Lattice constant a, by material and method

### half-Heusler ZrCoBi
| source | value | notes |
|---|---|---|
| experiment | 6.174 Å | polycrystal, X-ray diffraction |
| GGA-PBE | 6.223 Å | calculated |
| r²SCAN | 6.184 Å | calculated |
| GGA-PBEsol | 6.14 Å | calculated |

### Ca4In2N (I41/amd)
| source | value | notes |
|---|---|---|
| experiment | 4.911 Å | powder diffraction |
| GGA-PBEsol | 4.855 Å | calculated |

### Mg3Nd (Fm-3m)
| source | value | notes |
|---|---|---|
| experiment | 7.36 Å | fcc, beta' precipitate in Mg-Nd alloy |
| experiment | 7.391 Å | diffraction |
| experiment | 7.397 Å | BiF3 type |
| GGA-PBEsol | 7.374 Å | calculated |

### Ba2YbTaO6 (Fm-3m)
| source | value | notes |
|---|---|---|
| experiment | 8.39 Å | diffraction |
| revPBE+D3 | 8.426 Å | calculated |
| GGA-PBE | 8.469 Å | calculated |
| GGA-PBEsol | 8.362 Å | calculated |
| RPBE | 8.549 Å | calculated |
| r²SCAN | 8.383 Å | calculated |
| PBE0 | 8.396 Å | calculated |
| DFT-LDA | 8.284 Å | calculated |
| HSE | 8.396 Å | calculated |

### cubic Laves phase HfCo2
| source | value | notes |
|---|---|---|
| experiment | 6.898 Å | diffraction |
| experiment | 6.896 Å | C15, 298 K |
| experiment | 6.918 Å | C15 Cu2Mg type |
| vdW-DF-cx | 6.777 Å | calculated |
| r²SCAN | 6.89 Å | calculated |
| r2SCAN+rVV10 | 6.866 Å | calculated |
| r2SCANh | 6.924 Å | calculated |
| GGA-PBEsol | 6.768 Å | calculated |
| DFT-LDA | 6.7 Å | calculated |
| GGA-PBE | 6.883 Å | calculated |
| HSE06+D3 | 6.875 Å | calculated |

### YbMnSb2 (P4/nmm)
| source | value | notes |
|---|---|---|
| experiment | 4.322 Å | tetragonal HfCuSi2 type, single crystal, 300 K, single-crystal X-ray diffraction |
| experiment | 4.31 Å | tetragonal layered pnictide, single crystal, diffraction |
| GGA-PBEsol | 4.242 Å | calculated |
| r²SCAN | 4.313 Å | calculated |

### YAB (YAl3(BO3)4) (R32)
| source | value | notes |
|---|---|---|
| experiment | 9.293 Å | single crystal |
| experiment | 9.287 Å | - |
| experiment | 9.288 Å | huntite |
| experiment | 9.295 Å | huntite type, single crystal, X-ray diffraction |
| GGA-PBEsol | 9.3 Å | calculated |
| DFT-LDA | 9.227 Å | calculated |
| r²SCAN | 9.286 Å | calculated |
| r2SCANh | 9.264 Å | calculated |
| vdW-DF-cx | 9.328 Å | calculated |
| HSE | 9.27 Å | calculated |
| r2SCAN+D3 | 9.271 Å | calculated |
| PBE0 | 9.27 Å | calculated |

### La3Co4Sn13 (Pm-3n)
| source | value | notes |
|---|---|---|
| experiment | 9.637 Å | 295 K, powder X-ray diffraction |
| experiment | 9.636 Å | 300 K, powder XRD |
| experiment | 9.643 Å | single crystal, 298 K, single-crystal X-ray diffraction |
| GGA-PBEsol | 9.548 Å | calculated |

### LiCu3TiTe4 (P-43m)
| source | value | notes |
|---|---|---|
| experiment | 5.983 Å | single crystal, 293 K, single-crystal X-ray diffraction |
| r²SCAN | 6.087 Å | calculated |
| HSE | 6.123 Å | calculated |

### La2RhIn8 (P4/mmm)
| source | value | notes |
|---|---|---|
| experiment | 4.698 Å | 293 K, diffraction |
| experiment | 4.691 Å | powder X-ray diffraction of In-flux-grown crystals |
| r²SCAN | 4.726 Å | calculated |
| GGA-PBEsol | 4.674 Å | calculated |

### bixbyite Sc2O3
| source | value | notes |
|---|---|---|
| experiment | 9.86 Å | - |
| experiment | 9.845 Å | cubic |
| HSE | 9.823 Å | calculated |
| DFT-LDA | 9.695 Å | calculated |
| rVV10 | 9.916 Å | calculated |
| r²SCAN | 9.836 Å | calculated |
| GGA-PBE | 9.894 Å | calculated |
| vdW-DF-cx | 9.809 Å | calculated |
| PBE0 | 9.823 Å | calculated |
| B3LYP | 9.895 Å | calculated |

### BaSiF6 (R-3m)
| source | value | notes |
|---|---|---|
| experiment | 7.185 Å | - |
| experiment | 7.18 Å | TlSbF6 type |
| experiment | 7.198 Å | 180 K |
| experiment | 7.189 Å | diffraction |
| r²SCAN | 7.183 Å | calculated |
| HSE | 7.239 Å | calculated |